DFT results

At the WC level, Ba2Ag in P-3m1 shows a calculated band gap of 0.00 eV. According to HSE06, B7N4As3 in I-4m2 (on the lattice of B7N4P3) has a calculated band gap of 0.51 eV. According to HSE12, Hg5SSeTe3 in R3m has a calculated band gap of 0.00 eV. At the PBEsol level, PtLiAgSb in F-43m shows a calculated band gap of 0.00 eV. According to HISS+SOC, tetragonal BiHfZn in I4/mmm, #139 (lattice fixed to that of TiZnBi) has a calculated band gap of 0.00 eV. According to r²SCAN, hexagonal C2PTi3 in P6_3/mmc, #194 has a calculated band gap of 0.00 eV. At the mBEEF level, monoclinic Ga2Li2Se3Te in C2, #5 ((010) plane strained biaxially by +2%) shows a calculated band gap of 2.53 eV. According to HSE06, orthorhombic BN in Fmm2, #42 (+3.6% shear, axes [001] and [010]) has a calculated band gap of 4.71 eV. In the lab, unstrained BN (phase not stated) shows a band gap of 6.4 eV (300 K, indirect). At the r²SCAN level, tetragonal Al5Pt2Rh3 in P4/mmm, #123 shows a calculated band gap of 0.00 eV. At the r²SCAN+D4 level, monoclinic As2CaN4 in Cc, #9 shows a calculated band gap of 2.61 eV. At the PBEsol level, monoclinic Ba2Ca2GeO8Si in Pm, #6 shows a calculated band gap of 4.16 eV. According to PBEsol, monoclinic CsMgNaO2 in C2/c, #15 has a calculated band gap of 3.11 eV. According to r²SCAN, rhombohedral Nb2W5 in R-3m, #166 (+1% biaxial strain in (0001), no Poisson relaxation) has a calculated band gap of 0.00 eV. According to CAM-B3LYP, tetragonal Cd4HgS5 in I-4m2, #119 has a calculated band gap of 4.19 eV. According to HSE06, Ti3C2 in P-3m1 (on the lattice of Zr3C2) has a calculated band gap of 0.00 eV. According to PBEsol, BC8 Si (+5.4% shear, axes [001] and [110]) has a calculated band gap of 0.00 eV. In the lab, unstrained Si (Ia-3) shows a band gap of 0.03 eV (far-infrared transmission). At the PBEsol level, trigonal AsB3PSb in P3m1, #156 shows a calculated band gap of 0.39 eV. At the revPBE0 level, monoclinic CdMgTe4Zn2 in Pm, #6 shows a calculated band gap of 2.80 eV. At the RS-DDH level, monoclinic Gd4O4SSe in C2/m, #12 shows a calculated band gap of 3.69 eV. According to N12-SX, cubic AgPt4Sr in F-43m, #216 (lattice fixed to that of CaPt4Ag) has a calculated band gap of 0.00 eV. According to r²SCANh, monoclinic CdHgSe3TeZn2 in Cm, #8 has a calculated band gap of 0.86 eV. According to HSE06+D3(BJ), Pt2S2SeTe in Pm (+1.5% shear strain between [010] and [100]) has a calculated band gap of 0.00 eV. According to HSE06, BeAg2GeTe3Se in P1 has a calculated band gap of 1.23 eV. At the HSE06 level, Pb4S2SeTe in I-4m2 (at 1 GPa) shows a calculated band gap of 0.48 eV.